Calculated properties

crystal  symmetry  case  observed  functional  remark  result
Ag2Pd7(10-10) surface  P-31m, #162  8.3 Å film  -  hybrid DFT (HSE06)  doubtful: it includes the strain energy of another functional's geometry  γ_surf 1.4 J/m^2
Nb2Cu3Al  P63/mmc  -  -  DFT (PBEsol)  -  electronic density of states near the Fermi level (within about 0.4 eV) 1.107 states/eV per atom; spin polarization near E_F -11.66 %; highest spin moment of any atom 0.278 Bohr magnetons
LaCrO3  R-3c  Sr substituting for La, 1 in 8  -  DFT (r2SCAN)  -  ΔE_sub 2.6 eV
AlGa2Sr(001) surface  Pnma, #62  5.7 Å film  -  DFT (PBEsol)  -  electronic density of states near the Fermi level (within about 0.2 eV) 0.465 states/eV per atom
ZnCaP(110) surface  C2/m, #12  7.4 Å film  -  hybrid DFT (HSE06)  doubtful: it includes the strain energy of another functional's geometry  γ_surf 1.1 J/m^2
Cd5MgS4Te2  P3m1, #156  neutral S vacancy (V_S) (site 4 of 4), 36-atom cell  -  hybrid DFT (HSE06)  -  mean outward displacement of first-shell atoms from the defect site -0.202 Å; largest displacement of a host atom 0.649 Å
In2STe2  Imm2  (100) surface, 6.5 Å film  -  hybrid DFT (HSE06)  -  ⟨d_NN⟩ 2.526 Å; slab thickness between the outermost nuclei 6.602 Å; shortest interatomic contact 2.397 Å
CsAlTe2  I4/mcm  (100) surface, 13.5 Å film  -  PET-MAD-S 1.6 (machine-learned potential)  -  γ_surf 0.2 J/m^2
Sc4TiAs5  I4/m  (110) surface, 11.9 Å film  -  DFT (r2SCAN)  -  electronic density of states near the Fermi level (within about 0.2 eV) 0.299 states/eV per atom
Ruddlesden-Popper Ba2ZrO4  I4/mmm  -  a = 4.205, c = 13.587 Å (diffraction)  DFT (PBEsol)  -  unit-cell parameter a 4.172 Å; unit cell dimension c 13.32 Å
NbHf4N4(001) surface  I4/m, #87  6.8 Å film  -  DFT (r2SCAN)  -  electronic density of states near the Fermi level (within about 0.2 eV) 0.427 states/eV per atom
Ni6GeTe2(100) surface  I4mm, #107  3.7 Å film  -  HSEsol  -  calculated band gap 0.0 eV
scheelite-type calcium molybdate(001) surface  I4_1/a, #88  5.7 Å film  -  r2SCAN+rVV10  -  valence band maximum below the vacuum level 7.7 eV
K2Mg2Si2O7  P-31m  neutral Si vacancy, 39-atom cell  -  mTASK  -  total spin moment per cell 4 Bohr magnetons; highest spin moment of any atom 0.840 Bohr magnetons
zirconium(IV) sulfide (ZrS2)  -  substitutional vanadium impurity at the Zr site in a sheet, 25% V  -  LDA+U  -  calculated widest band gap in the vicinity of the Fermi level 0.252 eV; calculated energy of the lowest unoccupied state relative to the highest occupied state 0.000 eV
Ge6SnTe8  R-3  sheet, 2 layers  -  HSEsol  -  valence band maximum below the vacuum level 5.4 eV